DFT results

Experiment gives Mo1 Se2 (bilayer, P63/mmc) a highest zone-centre phonon of 354 cm⁻¹ (few layers, 2 layers, 4 K, near-resonant Raman). When Mo1 Se2 (#187) is calculated with r2SCAN+rVV10 (remark: without LO-TO splitting), the highest zone-center phonon frequency is 355 cm⁻¹.
We ran r2SCAN on S1 Sc3 Se2 (#71) (remark: has imaginary modes; without LO-TO splitting) and found that its highest zone-center phonon frequency is 366 cm⁻¹.